First-principles data

crystal  space group  system  method  remark  result  experiment
rutile-type SiO₂  -  -  PBEsol  without LO-TO splitting  highest Γ-point phonon frequency 926 cm-1  highest zone-centre phonon = 967 cm⁻¹ (rutile (stishovite), Raman scattering)
Cr₂C  Fddd, No. 70  -1.5% biaxial strain in the (001) plane  r2SCAN  -  density of states within about 0.4 eV of the Fermi energy 0.711 states/eV per atom; avg. in-plane stress (+ = tension) -10.28 GPa  -
ordered Hf₀.₅Zr₀.₅GeO₄  C2/m, No. 12  -  MN15-L  -  theoretical direct gap Eg,dir 2.453 eV  -
CoMnB₂  Pmc2₁, No. 26  -  PBEsol+DMFT  -  largest long-lived d-shell local moment in the paramagnetic state 0.946 Bohr magnetons; max. d-shell μ_inst 2.099 Bohr magnetons; mass enhancement factor 1.867  -